r2SCAN predicts that MoSn₂ [P6₂22] has a lattice constant a of 5.516 Å, a lattice constant c of 14.26 Å, a density of 8.843 g/cm³ and a mean distance to the nearest neighbour of 2.840 Å.
In the lab, NbS (P-6m2) shows a volume of 15.55 Å³/atom (diffraction). PBEsol gives niobium(II) sulfide [Fm3̄m] a volume of 15.5 Å³ per atom.
r2SCAN predicts that Mn₃GeTe₄ [I4̄2m] (remark: not the ground state) has a density of 4.655 g/cm³, a mean distance to the nearest neighbour of 2.768 Å, a lattice constant a of 6.439 Å, a lattice constant c of 12.87 Å and a mean distance from the Mn site to its 4 nearest neighbours of 2.754 Å.
PET-OMat-S (machine-learned potential) predicts that WBO₄ [I4̄] (remark: doubtful: it relaxed to a cell whose proportions differ from the given one's by over 8%) has a shear modulus (Hill average) of 17.89 GPa, a Young's modulus (Hill average) of 41.11 GPa, an elastic constant C11 of 65.79 GPa, an elastic constant C12 of -29.06 GPa, an elastic constant C13 of 17.58 GPa and an elastic constant C33 of 42.87 GPa.